First-principles data

| compound | symmetry | case | method | remark | result | expt. |
|---|---|---|---|---|---|---|
| monoclinic N2S3Cl | C2/m | - | r²SCAN+rVV10 | - | volume per atom 18.7 A^3/atom | N2S3Cl (Pbca): volume 19.44 Å³/atom (diffraction) |
| tetragonal YPt4In2 | I4/mmm | - | DFT-r2SCAN | - | shear modulus 37 GPa; Young's modulus 102 GPa | - |
| Sr2ZnI6 | Pc | - | DFT-r2SCAN | - | crystallographic density Dx 4.11 g/cm³; energy relative to the most stable decomposition products 21 meV/atom; cohesive energy 2.92 eV atom⁻¹ | - |
| triclinic LiScP8 | P-1 | - | DFT-r2SCAN | - | crystallographic density Dx 2.53 g/cm³; energy relative to the most stable decomposition products 49 meV/atom; cohesive energy 3.72 eV atom⁻¹ | - |
| orthorhombic NiFe2Se3 | Pmmn | - | r²SCAN+rVV10 | - | volume per atom 19.7 A^3/atom | - |
| orthorhombic CuWF8 | Pnma | - | r²SCAN+rVV10 | the magnetic order is undecided | largest atom-resolved magnetic moment 0.77 μB; magnetic polarization J 0.09 T; energy advantage of parallel spin alignment over the best alternative arrangement 0.0 meV per magnetic atom | - |
| monoclinic Ca2CrNbN4 | P2/m | - | DFT-r2SCAN | - | ΔEf -1.21 eV atom⁻¹ | - |
| Mn2Fe3Ge | P63/mmc | (11-23) surface | DFT-r2SCAN | - | surface formation energy 1.84 J/m2 | - |
| tetragonal PdZrF8 | P4_2/m | - | r²SCAN+rVV10 | - | volume per atom 16.1 A^3/atom | - |
| hexagonal WRe3C4 | P-6m2 | - | DFT-r2SCAN | - | net magnetic moment μ 0.00 Bohr magnetons per atom | - |
| trigonal HfIrSiTe6 | P3m1 | no spin | r²SCAN+rVV10 | - | volume per atom 27.3 A^3/atom | - |
| rhombohedral Cu2MnSn3O8 | R-3m | - | r²SCAN+U | - | crystallographic density Dx 6.22 g/cm³; energy relative to the most stable decomposition products 139 meV/atom; electronic DOS g(EF) 0.02 per eV per atom | - |
| CsClO4 | P4/nmm | - | DFT-r2SCAN | - | volume per atom 18.5 A^3/atom | CsClO4 (F-43m): volume 21.01 Å³/atom (diffraction) |
| berlinite (AlPO4) | P3_121 | - | DFT-r2SCAN | - | volume per atom 12.9 A^3/atom | volume 12.86 Å³/atom (diffraction) |
| Fe2GeO5 | Pmc21 | (100) surface | DFT-r2SCAN | may be polar | surface formation energy 1.28 J/m2 | - |
| orthorhombic Y2Cu5Bi | Pmm2 | no spin | DFT-r2SCAN | - | ΔEf -0.32 eV atom⁻¹ | - |